Computed values

Formula & Space group & Theory & Result & experiment \\
\hline
MoTc2Si & P4/mmm & DFT (r2SCAN) & average volume per atom 13.9 Å3/atom & - \\
Mg2CoFe3O6 & C2/m, #12 & r2SCAN+U & ΔEf -1.93 eV atom⁻¹ & - \\
ZnMnS2 & Pna21 & DFT (r2SCAN) & ΔEf -1.04 eV atom⁻¹ & - \\
Rb3AuPb4 & Pmmn, #59 & r2SCAN+rVV10 & magnetic moment 0.00 Bohr magnetons per atom & - \\
Eu2Ta2O7Cl2 & C2/m, #12 & DFT (r2SCAN) & ΔEf -3.03 eV atom⁻¹ & - \\
SiPN3 & Cm, #8 & DFT (r2SCAN) & magnetic moment 0.00 Bohr magnetons per atom & - \\
cubic Laves phase NbCo2 & - & DFT-PBE & computed energy band gap 0.00 eV & band gap = 0 eV (MgCu2 type, a metal, no gap) \\
C2H9N5Cl2 & P21/c, #14 & r2SCAN+rVV10 & average volume per atom 9.6 Å3/atom & volume = 9.96 Å³/atom (298 K, diffraction) \\